Computed values

According to PBEsol+D3(BJ), monoclinic CaClI [#12] has a calculated energy band gap of 3.93 eV.
According to vdW-DF2, trigonal Ta₃Si₅C₈ [#156] (remark: doubtful: it includes the strain energy of another functional's geometry) has a ΔEf of -0.01 eV per atom.
At the PET-OMat-S (machine-learned potential) level, tetragonal Ta₂Ga [#139] shows a Hill-averaged shear modulus GH of 86.11 GPa, an E_VRH of 221.2 GPa, a C11 of 237.2 GPa, a C12 of 159.9 GPa, a C13 of 103.3 GPa and a C33 of 333.0 GPa.
According to DFT-PBEsol, trigonal Ta₂MoSi₂C₅ [#156] (0% unlike-species pairs, P3m1 ordering) has a cell volume per atom of 12.1 Å³/atom.
According to DFT-PBEsol, trigonal Cd₃Be₃S₂Se₄ [#156] has a hole conductivity effective mass (directional harmonic mean) of 0.456 m0.
At the DFT-r2SCAN level, tetragonal Pd₈CuAg [#83] shows a density ρ of 11.45 g cm⁻³, a ⟨dNN⟩ of 2.710 Å, a length of lattice vector a of 6.191 Å, a c of 3.870 Å and an average distance from the Pd site to its 12 nearest neighbors of 2.759 Å.
According to optB88-vdW, Zr2PtS6 [C2/m] (at 6 GPa) has a hole conductivity effective mass (directional harmonic mean) of 0.463 m0.
At the DFT-PBEsol level, tetragonal SrTi₂HfO₆ [#123] (under an applied pressure of 4 GPa) shows a cell volume per atom of 11.1 Å³/atom.
According to DFT-r2SCAN, ScBiO3 [P-3m1] has a cell volume per atom of 13.3 Å³/atom. Experimentally, ScBiO3 (C2) has a volume of 13.73 Å³/atom (diffraction).
According to SevenNet-0 (machine-learned potential), orthorhombic V₃Cu [#65] (remark: doubtful: it relaxed to a cell whose proportions differ from the given one's by over 8%; without LO-TO splitting) has a highest-frequency Γ mode without LO–TO splitting of 268 cm-1.
According to DFT-r2SCAN, monoclinic Ag₃P₁₁ [#8] (under biaxial strain of -2% in the (100) plane) has a cell volume per atom of 19.8 Å³/atom. As measured, unstrained Ag3P11 (Cm) has a volume of 20.31 Å³/atom (diffraction).
At the HSE06+D3(BJ) level, monoclinic Hf₂VTe₆ [#12] shows a D(E) averaged from about 0.2 eV below to about 0.2 eV above EF of 0.177 states/eV per atom, a near-EF spin polarization of 6.65 % and a maximum local spin moment of 1.963 Bohr magnetons.